zircon ThGeO4: calculated and measured properties

Thermal expansion at 300 K. Calculations give 2.4 10⁻⁶/K with r2SCAN, quasi-harmonic to first order and 2.5 10⁻⁶/K with r2SCAN, fully quasi-harmonic. In the lab it is 2.1 10⁻⁶/K (β, zircon, along a, 293 to 793 K), 5 10⁻⁶/K (β, zircon, along c, 293 to 1293 K) and 2.3 10⁻⁶/K (β, zircon, along a, 293 to 1293 K).

Volume. Calculations give 14.01 Å³/atom with LDA, 14.03 Å³/atom with HSEsol, 14.68 Å³/atom with GGA-PBE, 14.25 Å³/atom with GGA-PBEsol, 14.47 Å³/atom with revTPSS, 14.64 Å³/atom with MACE-MPA-0 (machine-learned potential), 14.31 Å³/atom with HSE, 14.69 Å³/atom with SevenNet-0 (machine-learned potential), 14.39 Å³/atom with r²SCAN, 14.29 Å³/atom with r2SCAN+rVV10 and 14.3 Å³/atom with r2SCAN+D3(BJ). Measurements give 14.24 Å³/atom (diffraction).

Density. Calculations give 7.13 g/cm³ with HSE, 6.95 g/cm³ with GGA-PBE, 7.14 g/cm³ with r2SCAN+rVV10, 7.09 g/cm³ with r²SCAN and 7.27 g/cm³ with HSEsol. Measurements give 7.16 g/cm³ (zircon (β), X-ray density).

Lattice constant a. Calculations give 7.259 Å with r²SCAN. In the lab it is 7.238 Å (powder X-ray diffraction) and 7.24 Å (powder diffraction refinement).

Bulk modulus. Calculations give 166.1 GPa with GGA-PBEsol, 169 GPa with r²SCAN, 148.7 GPa with MACE-MPA-0 (machine-learned potential) and 173 GPa with r2SCAN+rVV10. Measurements give 186 GPa (zircon), 166 GPa (zircon, powder, 298 K, 3rd order Birch-Murnaghan fit, high-pressure X-ray diffraction) and 184 GPa (zircon, 300 K, high-pressure powder x-ray diffraction).

Lattice constant c. Calculations give 6.555 Å with r²SCAN. Measurements give 6.53 Å (zircon (β), hydrothermally prepared).